Task: estimate the r²SCAN+rVV10 result for monoclinic NbAlO4 [C2/m].
Answer: V/N 12 A^3/atom

Task: estimate the r2SCAN meta-GGA result for tetragonal Mg2Pr [I4/mmm].
Answer: V/N 27 A^3/atom
Experimentally, Mg2Pr (Fd-3m) has a volume of 27.33 Å³/atom (diffraction).

Q: What does r2SCAN meta-GGA give for tetragonal CdTlNaF6 [I4mm]?
A: The V/N is 13 A^3/atom.

Task: estimate the r²SCAN+rVV10 result for Rb2TeI6 [Fm-3m].
Answer: V/N 43 A^3/atom

Q: What does r²SCAN+rVV10 give for monoclinic KSO3Cl [P21/m]?
A: The V/N is 19 A^3/atom.

Q: What does r2SCAN meta-GGA give for monoclinic TaHf2InO8 [C2/c]?
A: The V/N is 12 A^3/atom.

Q: What does r²SCAN+rVV10 give for tetragonal Bi2Pd3Cs [I4mm]?
A: The V/N is 26 A^3/atom.

Q: What does r²SCAN+rVV10 give for orthorhombic MoWTa [Fmm2]?
A: The V/N is 16 A^3/atom.

Task: estimate the r2SCAN meta-GGA result for orthorhombic Sc2Ra2O5 [Pbcm] (without spin polarization).
Answer: V/N 17 A^3/atom

Task: estimate the r²SCAN+rVV10 result for orthorhombic AlOBr [Pmmn].
Answer: V/N 16 A^3/atom

Task: estimate the r2SCAN meta-GGA result for MgPtBi [F-43m].
Answer: V/N 23 A^3/atom

Task: estimate the r²SCAN+rVV10 result for GaAlS3 [Cmc21].
Answer: V/N 20 A^3/atom

Task: estimate the r2SCAN meta-GGA result for monoclinic SnGeO4 [P2/c].
Answer: V/N 10 A^3/atom

Task: estimate the r2SCAN meta-GGA result for orthorhombic Ta2Sr2O7 [Cmcm].
Answer: V/N 14 A^3/atom
In experiments on Ta2Sr2O7 (Cmc21), the volume is 13.84 Å³/atom (diffraction).

Q: What does r2SCAN meta-GGA give for cubic Pd2LaNa [Fm-3m]?
A: The V/N is 22 A^3/atom.

Q: What does r²SCAN+rVV10 give for cubic RhLuPo [F-43m]?
A: The V/N is 23 A^3/atom.

Task: estimate the r²SCAN+rVV10 result for ThPtAuGe2 [I4mm].
Answer: V/N 20 A^3/atom

Task: estimate the r2SCAN meta-GGA result for tetragonal Ni2HfSi3 [I4/mmm].
Answer: V/N 14 A^3/atom

Q: What does r2SCAN meta-GGA give for orthorhombic Pd4YSrBa2 [Pmm2]?
A: The V/N is 28 A^3/atom.

Task: estimate the r2SCAN meta-GGA result for rhombohedral AcBaTe2 [R-3m].
Answer: V/N 40 A^3/atom

Task: estimate the DFT (PBE) result for monoclinic AuCa [P21/m].
Answer: V/N 26 A^3/atom

Task: estimate the r2SCAN meta-GGA result for tetragonal WNa3O4Br [P4/nmm].
Answer: V/N 17 A^3/atom

Task: estimate the HSE06+D3 result for trigonal MnBrCl [P3m1].
Answer: V/N 24 A^3/atom

Task: estimate the r2SCAN meta-GGA result for hexagonal Ir2LaP [P6222].
Answer: V/N 19 A^3/atom